Ga3Zn (space group P4/mmm), ε_[110] = +0.5%, uniaxial
functional: rMGGAC
remark: doubtful: the run may have ended in a false, metastable or unconverged electronic or spin state
density of electronic states g(E) within roughly 0.2 eV on either side of the Fermi level: 0.355 states/eV per atom
avg. Fermi velocity v_F: 13.27 10⁵ m/s

brannerite-type O6V2Zn, -3% biaxial strain parallel to (010)
functional: r2SCAN0
calculated bandgap energy: 4.5 eV
experimental value: unstrained O6V2Zn (C2/m): band gap = 2.09 eV (powder, diffuse reflectance)

Ni7Re (space group P-6m2)
functional: PET-OMat-S (machine-learned potential)
elastic constant C44: 67.22 GPa
Voigt-Reuss-Hill Poisson ratio ν_VRH: 0.328
longitudinal wave speed c_L in a polycrystal: 5.624 km s⁻¹
polycrystalline transverse sound velocity: 2.843 km s⁻¹
θ_D from the mean sound velocity: 423.5 K

Ni2Sc (space group Fd-3m)
functional: DFT-r2SCAN
average volume per atom: 13 A^3/atom
experimental value: volume = 13.72 Å³/atom (diffraction)

Ir8Ni (space group I4/mmm)
functional: GFN1-xTB (tight binding)
average volume per atom: 15 A^3/atom

Hg2Se3Te2Zn3 (space group R3m)
functional: DFT-PBEsol
average volume per atom: 27 A^3/atom

AgAs2Sc3Te2 (space group P-4m2)
functional: DFT-r2SCAN
remark: doubtful
conduction-band effective mass: 1.09 mₑ

MnW5 (space group Cmmm)
functional: DFT-HSE06
density of electronic states g(E) within roughly 0.2 eV on either side of the Fermi level: 0.440 states/eV per atom
spin polarization ratio near the Fermi energy: 12.13 %
maximum local spin moment: 3.634 μB

alpha-O3Ti2, ε_[1-100] = +3%, uniaxial
functional: DFT-PBEsol
average volume per atom: 10 A^3/atom
experimental value: unstrained O3Ti2 (R-3c): volume = 10.44 Å³/atom (diffraction)

TaAs2 (space group C2/m), +0.75% shear strain between [010] and [001]
functional: mBJ
reflectance at 589 nm: 47.98 %
real part of the complex refractive index at 589 nm: 4.792
extinction coefficient κ (λ = 589 nm): 1.818
real part of the complex refractive index at 193 nm: 1.733
extinction coefficient κ (λ = 193 nm): 2.786

HgCN2 (space group P21/c), -1% biaxial strain in the (001) plane
functional: rev-vdW-DF2
calculated smallest direct gap: 2.051 eV

Co6Ge6U (space group P6/mmm)
functional: MACE-MPA-0 (machine-learned potential)
average volume per atom: 14 A^3/atom

B3Ga5N7P (space group P3m1)
functional: rVV10
wavenumber of the lowest-lying optical phonon at the Brillouin zone centre (negative if imaginary): 29.91 1/cm

Cd2Mg2Se5Zn (space group Imm2)
functional: r2SCAN-L
formation energy per atom: -1.0 eV/atom

Au2F5Pd (space group C2/m), ε_[100] = +1%, uniaxial
functional: PBEsol+DMFT
largest lasting magnetic moment of any d shell in the paramagnetic regime: 1.722 μB
maximum equal-time d-shell moment: 1.800 μB

NiCu3Al3 (space group R3m)
functional: MACE-MPA-0 (machine-learned potential)
B_0: 118 GPa